At the DFT-PBEsol level, TiRu3Ta2 in P-3m1 shows a volume of 15.1 Å³/atom. At the DFT-PBEsol level, L12 ZrIr3 in Pm-3m (remark: without LO-TO splitting) shows a highest zone-center phonon of 212 cm-1. At the PET-OMAD-S (machine-learned potential) level, ScAgSe2 in P-3m1 (biaxial ε∥ = +1.5%, (0001) plane) shows a mean lattice thermal conductivity at 300 K of 0.936 W/(m K), a lattice thermal conductivity across the c axis at 300 K of 1.074 W/(m K), a lattice thermal conductivity along the c axis at 300 K of 0.659 W/(m K) and a mean lattice thermal conductivity at 300 K with a single isotope of each element of 0.937 W/(m K). At the optB86b-vdW level, NaNCS in R3m shows a volume of 19.3 Å³/atom. In the lab, NaNCS (Pnma) shows a volume of 19.36 Å³/atom (diffraction). At the DFT-HSE06 level, ScPdSb in F-43m (on the lattice of ScNiSb) shows a computed band gap of 0.58 eV. Experimentally, unstrained ScPdSb (F-43m) has a band gap of 0.23 eV. According to SevenNet-0 (machine-learned potential), AlBN2 in R3m (biaxial ε∥ = -1.6%, (0001) plane) has a volume of 8.0 Å³/atom. At the PET-OMat-S (machine-learned potential) level, cubic CdSe in F-43m shows a volume of 29.9 Å³/atom. In the lab, CdSe (P63mc) shows a volume of 28.05 Å³/atom (diffraction). According to DFT (LDA), α-Ti in P63/mmc (-3.6% biaxial strain in the (0001) plane, other dimensions held) has a resistivity times mean free path, ρλ (along c) of 8.336 10⁻¹⁶ Ω m². According to DFT (LDA), ordered Mg0.5Zn0.5O in P4/mmm has a volume of 9.2 Å³/atom. At the DFT-r2SCAN level, B2NP in P-4m2 (+3% uniaxial strain along [001]) shows a lattice constant a of 2.887 Å, a lattice constant c of 4.260 Å, a density of 3.116 g/cm³, a mean distance to the nearest neighbour of 1.747 Å, a shortest distance from P to its first shell of neighbours of 1.903 Å and a longest distance from P to its first shell of neighbours of 1.903 Å. According to DFT-PBEsol, AlB2-type YB2 (biaxial ε∥ = +1.5%, (10-10) plane) has a lowest optical phonon at the zone centre (negative if imaginary) of 339.6 cm⁻¹, an electron-phonon coupling constant λ of 0.396 and an electrons' mean free path at 300 K of 9.304 nm. According to DFT-PBEsol, CaZn2As2 in P-3m1 (at 6 GPa) has an electron effective mass of 0.29 m_e. At the DFT-r2SCAN level, body-centered cubic Na shows a volume of 37.7 Å³/atom. In the lab, it shows a volume of 37.71 Å³/atom (5 K, diffraction). According to DFT-PBE, NiRuAl2 in P4/mmm has a formation energy of -0.68 eV/atom. At the PET-MAD-S 1.6 (machine-learned potential) level, galena (PbS) in Fm-3m (+3% biaxial strain in the (111) plane) shows a volume of 27.5 Å³/atom. Experiment gives unstrained PbS (Fm-3m) a volume of 25.91 Å³/atom (150 K, diffraction). According to DFT-PBEsol, ordered In0.5Al0.5N in R3m (biaxial ε∥ = +1.6%, (0001) plane) has a lowest optical phonon at the zone centre (negative if imaginary) of 142.5 cm⁻¹, a mean lattice thermal conductivity at 300 K of 66.19 W/(m K), a lattice thermal conductivity across the c axis at 300 K of 70.69 W/(m K), a lattice thermal conductivity along the c axis at 300 K of 57.20 W/(m K) and a mean lattice thermal conductivity at 300 K with a single isotope of each element of 66.85 W/(m K).